- Ca<sub>2</sub>Zn<sub>2</sub>SO<sub>3</sub> in #25: MACE-MPA-0 (machine-learned potential) volume 14.3 Å³ per atom
- Mg<sub>2</sub>ZrPb in #123: PET-MAD-S 1.6 (machine-learned potential) volume 22.4 Å³ per atom
- Be<sub>2</sub>Si<sub>2</sub>As<sub>3</sub>P in #5: MACE-MPA-0+D3(BJ) (machine-learned potential) volume 18.0 Å³ per atom
- PtRh<sub>2</sub>CoAl<sub>4</sub> in #12: SG4 volume 13.0 Å³ per atom
- HfNb<sub>2</sub>MoO<sub>6</sub> in #146: PBEsol volume 11.5 Å³ per atom
- PdPt<sub>4</sub>Ag<sub>3</sub> in #38: r2SCAN volume 15.8 Å³ per atom
- Ba<sub>2</sub>SrAl<sub>2</sub>SnO<sub>9</sub> in #164: PBEsol volume 12.3 Å³ per atom
- La<sub>2</sub>Ir<sub>2</sub>Pt<sub>4</sub>Zn in #12: PET-OMAD-S (machine-learned potential) volume 18.4 Å³ per atom
- Ag<sub>2</sub>SiSTe<sub>2</sub> in #36: PET-OMAD-S (machine-learned potential) volume 25.8 Å³ per atom
- Rb<sub>2</sub>NaLiCu<sub>2</sub>As<sub>2</sub> in #6: HSE06 volume 27.4 Å³ per atom
- MgLaNiAl in #36: r²SCAN+rVV10 volume 20.2 Å³ per atom
- Ni<sub>3</sub>GeSi in #187: r²SCAN+rVV10 volume 12.1 Å³ per atom
- Ti3NbCo8Al4 in Pm-3m: PBEsol volume 12.2 Å³ per atom
- Zr4I4Br3Cl in P1: PET-OMat-S+D3(BJ) (machine-learned potential) volume 28.3 Å³ per atom
- PdBaSbO₆ in P312: r2SCAN volume 15.5 Å³ per atom
- Sc<sub>3</sub>Hf<sub>3</sub>MnSe<sub>2</sub> in #189: rVV10 volume 19.8 Å³ per atom
- HfNbN in #129: MACE-MPA-0 (machine-learned potential) volume 13.9 Å³ per atom
- Pd<sub>6</sub>CuAl<sub>2</sub> in #69: PET-OMAD-S (machine-learned potential) volume 13.9 Å³ per atom
- Cs<sub>2</sub>AgCuO<sub>4</sub> in #38: PBEsol volume 22.6 Å³ per atom
- In<sub>3</sub>FeIr<sub>4</sub>O<sub>14</sub> in #166: PBEsol (remark: doubtful) volume 11.1 Å³ per atom
- WRu<sub>2</sub>Ni<sub>2</sub> in #42: MACE-MPA-0 (machine-learned potential) volume 13.3 Å³ per atom
- MgPb<sub>2</sub>S<sub>3</sub> in #71: r²SCAN+rVV10 volume 23.4 Å³ per atom
- lithium tellurate (Li<sub>2</sub>TeO<sub>4</sub>) in #91: MACE-MPA-0+D3(BJ) (machine-learned potential) volume 10.9 Å³ per atom [measured: volume = 10.82 Å³/atom (diffraction)]
- LiAgSc<sub>2</sub>Se<sub>4</sub> in #82: PBEsol volume 26.1 Å³ per atom